Calculations on Cd3Zn2Se4Te (space group Imm2) with optPBE-vdW yield a volume of 28.6 Å³/atom. With r2SCAN+SOC, we obtain for GaScY2N (space group P4/mmm, No. 123) a density of states within about 0.2 eV of the Fermi level of 0.440 states/eV per atom. With BLYP, we obtain for BiFe2SbO8 (space group Immm, No. 71) (+2.4% uniaxial strain along [100]) a density of states within about 0.4 eV of the Fermi level of 0.258 states/eV per atom and a largest spin moment on one atom of 3.811 μB. With N12, we obtain for LaIrAl3 (space group I4mm) a volume of 19.6 Å³/atom. Calculations on Ti2ZrS4Se2 (space group P3m1) (+0.5% biaxial strain in the (0001) plane) with r2SCAN+D3(BJ) yield an energy relative to the unstrained cell of 0.465 meV/atom and a mean in-plane stress, positive in tension of 0.774 GPa. With DFT-r2SCAN, we obtain for SnGaCu (space group P4/nmm, No. 129) a resistivity times mean free path, ρλ (along c) of 11.78 10⁻¹⁶ Ω m². With r2SCAN+rVV10, we obtain for Zr4S2Se5Te (space group P3m1, No. 156) (on the lattice of Sn4S2Se5Te) a mean distance to the nearest neighbour of 2.675 Å and a mean distance from the Zr site to its 6 nearest neighbours of 2.695 Å. With DFT-HSE06, we obtain for manganese aluminum (space group Pm-3m, No. 221) (+2% biaxial strain in the (111) plane, other dimensions held) a density of states within about 0.2 eV of the Fermi level of 0.317 states/eV per atom, a spin polarisation near the Fermi level of -57.86 %, a largest spin moment on one atom of 3.943 μB, an energy relative to the unstrained cell of 10.06 meV/atom and a mean in-plane stress, positive in tension of 5.172 GPa. In experiments on unstrained MnAl (τ, P4/mmm), the ordered moment is 1.94 μB (for Mn). Calculations on Pb2HfSnO6 (space group R3) with DFT-r2SCAN yield a computed smallest direct gap of 3.897 eV. Calculations on AlGaBP3 (space group C2221, No. 20) with PET-MAD-S 1.6 (machine-learned potential) (remark: without LO-TO splitting) yield a top optical phonon of 649 cm-1. Calculations on SnNbSeTe3 (space group P3m1, No. 156) with PBEsol+SOC yield a density of states within about 0.2 eV of the Fermi level of 0.811 states/eV per atom. Calculations on CoKO2 (space group P4/nmm, No. 129) (+1% biaxial strain in the (001) plane) with r2SCAN+rVV10 (remark: not the ground state) yield a largest spin moment on one atom of 2.798 μB, an energy relative to the unstrained cell of 1.749 meV/atom and a mean in-plane stress, positive in tension of 1.970 GPa. With r2SCAN+D3(BJ), we obtain for silicon monophosphide (space group C2/m, No. 12) (+1.5% uniaxial strain along [010]) a lattice constant a of 15.57 Å, a lattice constant b of 3.571 Å, a lattice constant c of 9.283 Å, a density of 2.386 g/cm³, a mean distance to the nearest neighbour of 2.264 Å and a shortest distance from P to its first shell of neighbours of 2.253 Å. In experiments on unstrained SiP (Cmc21), the density is 2.4 g/cm³ (powder). With AM05, we obtain for B20 NiSi (space group P213) a volume of 11.1 Å³/atom. As measured, NiSi (Pnma) has a volume of 12.09 Å³/atom (diffraction). With CHGNet 0.3.0 (machine-learned potential), we obtain for WCs3O3F3 (space group R3, No. 146) an elastic constant C11 of 26.63 GPa, an elastic constant C12 of 27.92 GPa, an elastic constant C13 of 18.55 GPa, an elastic constant C33 of 24.56 GPa and an elastic constant C44 of 3.25 GPa. With rVV10, we obtain for MoHfTe4 (space group P2, No. 3) a density of states within about 0.4 eV of the Fermi level of 0.727 states/eV per atom and a highest zone-centre vibration of the computed cell of 214.6 cm⁻¹. Calculations on RbC2O2 (space group C2/m) with DFT-PBEsol (remark: without LO-TO splitting) yield a top optical phonon of 1782 cm-1. With SevenNet-l3i5 (machine-learned potential), we obtain for WTa7 (space group Cmmm, No. 65) a bulk modulus of 202 GPa. With DFT-PBEsol, we obtain for Ga3ZnLu (space group I4mm, No. 107) a density of 8.438 g/cm³, a mean distance to the nearest neighbour of 2.546 Å, a lattice constant a of 4.091 Å, a lattice constant c of 10.57 Å and a mean distance from the Lu site to its 16 nearest neighbours of 3.230 Å. Calculations on LiHgBiF6 (space group P3) (+1% uniaxial strain along [0001], other dimensions held) with DFT-r2SCAN yield a lowest optical phonon at the zone centre (negative if imaginary) of 42.06 cm⁻¹, a mean electronic relative permittivity of 3.187, a long-wavelength refractive index (mean over directions) of 1.785 and a birefringence (extraordinary less ordinary index) of 0.038. With DFT-r2SCAN, we obtain for In4TlBr5 (space group Immm, No. 71) a mean electronic relative permittivity of 5.547 and a long-wavelength refractive index (mean over directions) of 2.355. Calculations on CsNa2RhCl6 (space group R-3) with vdW-DF3-opt2 yield an energy of formation of -1.55 eV/atom. Calculations on CuAl3N2S2 (space group P-4m2) with DFT-HSE06 yield a computed band gap of 1.93 eV. With DFT-PBEsol, we obtain for CuRu3 (space group Pmmm, No. 47) a density of states within about 0.2 eV of the Fermi level of 1.084 states/eV per atom, a mean Fermi velocity of 3.629 10⁵ m/s, a shear modulus (Hill average) of 152.4 GPa, a Young's modulus (Hill average) of 390.3 GPa, a Drude plasma energy (mean over directions) of 6.376 eV and a resistivity times mean free path, ρλ (mean over directions) of 5.700 10⁻¹⁶ Ω m².